Calculated properties

As measured, CdF2 (Fm-3m) has a volume of 13.03 Å³/atom (diffraction).
Q: What does r2SCAN+SOC give for CdF2 [Pnma]?
A: The atomic volume is 12.0 Å³ per atom.

Q: What does WC give for Ca2LaSc [P4mm]?
A: The E_f is 0.08 eV atom⁻¹.